DFT results

With DFT-PBE, we obtain for rhombohedral VCr₃Te₆ [R3̄, no. 148] a V/N of 25 Å^3/atom.
With DFT-r2SCAN, we obtain for LaScGe [I4/mmm] a V/N of 26 Å^3/atom.
With PET-MAD-S 1.6 (machine-learned potential), we obtain for Al4PSbAs2 [Cm] a V/N of 24 Å^3/atom.
With DFT-PBEsol, we obtain for monoclinic HfZr₂Sn₃N₈ [C2/m, no. 12] a V/N of 13 Å^3/atom.
Calculations on triclinic Hf₂ZrPtS₈ [P1̄, no. 2] with PBE+D3(BJ) yield a V/N of 21 Å^3/atom.
Calculations on hexagonal NaHg₂ [P6/mmm, no. 191] with PET-OMat-S (machine-learned potential) yield a V/N of 26 Å^3/atom. As measured, it has a volume of 23.58 Å³/atom (diffraction).
With MACE-MPA-0+D3(BJ) (machine-learned potential), we obtain for Sb4Se3Te3 [P-1] a V/N of 29 Å^3/atom.
With MEAM (force field), we obtain for Ti3Co [Pm-3m] a V/N of 15 Å^3/atom.